Calculated properties

compound  space group  system  method  remark  intrinsic resistivity at 300 K [μΩ·cm]  measured
Al₆WTa  Cmmm  -  DFT (PBEsol)  -  48.2  -
NbW  Pm3̄m  -  DFT (PBEsol)  -  4.0  -
3R-CaSi₂  -  -  DFT (PBEsol)  -  34.9  resistivity 33.2 μΩ cm (3-layer polytype, polycrystal, 273 K)
RuO₂  P4₂/mnm  +1% uniaxial strain along [001], other dimensions held  DFT (PBEsol)  -  37.6  unstrained RuO2 (P42/mnm): resistivity 50 μΩ cm (approximate value)
hcp Lu  -  -1% uniaxial strain along [0001]  DFT (PBEsol)  -  36.5  unstrained Lu (P63/mmc): resistivity 58.2 μΩ cm (polycrystal, 295 K, handbook value)
bcc Ta  -  at 4.5 GPa  r2SCAN meta-GGA  -  13.1  Ta (Im-3m) at ambient pressure: resistivity 12.4 μΩ cm (bulk)
CrB-type NbB  -  -  r2SCAN meta-GGA  -  9.7  resistivity 64.5 μΩ cm (CrB type, 298 K)
Zr2Si  I4/mcm  -  DFT (PBEsol)  -  19.6  resistivity 49.4 μΩ cm (tetragonal)
AlB2-type TaB₂  P6/mmm  -1% biaxial strain in the (11-20) plane  DFT (PBEsol)  -  8.7  unstrained TaB2 (P6/mmm): resistivity 14 μΩ cm
delta′-Al₃Li  -  -  DFT (PBEsol)  -  4.8  -
AlB2-type ZrB2  P6/mmm  -1% biaxial strain in the (10-10) plane  DFT (PBEsol)  -  4.5  unstrained ZrB2 (AlB2-type hexagonal, P6/mmm): resistivity 10 μΩ cm (ceramic, 300 K, four-probe ac resistivity)
sudburyite (PdSb)  -  -  r2SCAN meta-GGA  -  14.6  -
WTa  P4/nmm  2 + 2 superlattice  DFT (PBEsol)  -  5.1  -
hexagonal ReB₂  P6₃/mmc  +1% uniaxial strain along [0001], other dimensions held  DFT (PBEsol)  -  6.1  -
Cr3Si-type Nb₃Sb  -  at 6 GPa  DFT (PBEsol)  doubtful  53.9  Nb3Sb (Pm-3n) at ambient pressure: resistivity 72 μΩ cm (single crystal, 300 K, four-probe ac)
α-Ti  -  at 3 GPa  DFT (PBEsol)  -  49.3  Ti (P63/mmc) at ambient pressure: resistivity 39 μΩ cm (polycrystal, 273 K, handbook value)